DFT results

| Formula | Space group | Case | Functional | Remark | Result | experiment |
|---|---|---|---|---|---|---|
| La4AsTe3 | R-3m | - | DFT-PBEsol | - | density of states within about 0.4 eV of the Fermi level 0.563 states/eV per atom | - |
| TaNi3 | - | thin film exposing the (0001) face, thickness ≈ 13 Å, Co substituted for the outermost Ni | DFT-PBEsol | - | mean distance to the nearest neighbour 2.470 Å; height between the outermost atoms 10.46 Å; distance from a replaced site to the nearest atom of the rest of the film 2.413 Å | - |
| Cs2LiCoC6N6 | Fm-3m | neutral C interstitial, 32-atom cell | DFT-HSE06 | doubtful: two programs disagree under PBEsol | largest spin moment on one atom 1.466 μB | - |
| Ge5Si7 | Pm | neutral Ge vacancy (site 2 of 5), 24-atom cell, Si-rich | PET-OMat-S (machine-learned potential) | - | formation energy 2.48 eV | - |
| Pd | R-3m | - | EAM (force field) | - | volume 14.7 Å³/atom | Pd (Fm-3m): volume 14.75 Å³/atom (diffraction) |
| Cr2FeRhN | P4/mmm | - | DFT-PBEsol | doubtful | density of states within about 0.4 eV of the Fermi level 1.140 states/eV per atom; spin polarisation near the Fermi level 17.43 %; largest spin moment on one atom 1.357 μB | - |
| MnFe2Ni | P4mm | (110)-oriented surface, d_slab = 5.2 Å | DFT-PBEsol | - | work function 4.56 eV | - |
| Fe2AlSi | Pm-3m | neutral silicon vacancy (site 1 of 2), 32-site supercell, all Δμ = 0 relative to the elemental phases | DFT (LDA) | doubtful: it includes the strain energy of another functional's geometry | formation energy 3.71 eV | - |